DFT results

hybrid DFT (HSE06) gives AgMgSn₂Sr (space group F222) a density of states within about 0.4 eV of the Fermi level of 0.200 states/eV per atom. HSE06+D3(BJ) gives 1T-PtSe2 (space group P-3m1) (+1.5% uniaxial strain along [11-20], other dimensions held) (remark: doubtful: it relaxed to a cell whose proportions differ from the given one's by over 8%) a density of states within about 0.2 eV of the Fermi level of 0.175 states/eV per atom, a mean Fermi velocity of 3.906 10⁵ m/s, an energy relative to the unstrained cell of 3.039 meV/atom and a uniaxial stress, positive in tension of 3.373 GPa. SevenNet-0 (machine-learned potential) predicts that Fe₄TaTi (space group F4̄3m) (on the lattice of HfTiFe4) (remark: without LO-TO splitting) has a top optical phonon of 296 cm-1. DFT-PBEsol gives CdIn₃Sr₂ (space group Cm) a longitudinal speed of sound in a polycrystal of 3.501 km/s, a transverse speed of sound in a polycrystal of 2.063 km/s and an elastic Debye temperature of 223.0 K. DFT-PBEsol gives BaF₈PbSn₂ (space group Imm2) an energy of formation of -2.66 eV/atom. hybrid DFT (HSE06) predicts that CuGaW₂ (space group Pmmm) (remark: doubtful) has a mean Fermi velocity of 6.399 10⁵ m/s. DFT-PBEsol predicts that Mg4AlNbO8 (space group F-43m) has a hole mass (harmonic mean over directions) of 1.735 m_e, a shear modulus (Hill average) of 82.30 GPa, a Young's modulus (Hill average) of 210.4 GPa, an elastic constant C11 of 245.3 GPa and an elastic constant C12 of 115.0 GPa. r2SCAN+SOC gives Mo₁₀TaTi (space group P1̄) an energy of formation of -0.11 eV/atom. DFT-PBEsol gives Pt₂RuSc₃ (space group P4/mmm) a volume of 16.7 Å³/atom. DFT-PBEsol gives Rh₅Ta₃ (space group Cmmm) (-0.8% biaxial strain in the (001) plane) (remark: without LO-TO splitting) a top optical phonon of 221 cm-1. DFT (r2SCAN) predicts that Pd₂Ta (space group Immm) (-0.75% biaxial strain in the (100) plane) has a longest distance from Ta to its first shell of neighbours of 2.902 Å and a strain normal to the (100) plane of 0.930 %. hybrid DFT (HSE06) predicts that O₄VY (space group Cmcm) has a calculated band gap of 4.83 eV. Measurements on O4VY (zircon, I41/amd) find a band gap of 3.8 eV (single crystal, optical absorption and reflectance). SevenNet-l3i5 (machine-learned potential) predicts that Ta₅W (space group P3̄m1) (at 4 GPa) (remark: without LO-TO splitting) has a top optical phonon of 186 cm-1. hybrid DFT (HSE06) predicts that Ga₂GeRh₂ (space group P3̄m1) has a lowest optical phonon at the zone centre (negative if imaginary) of 122.5 cm⁻¹. DFT (r2SCAN) gives InAl7N5AsP2 (space group Pm) a lowest optical phonon at the zone centre (negative if imaginary) of 80.23 cm⁻¹. DFT-PBEsol gives ordered Ti₂BiSb₀.₅As₂.₅ (space group Pm) a bulk modulus of 108 GPa.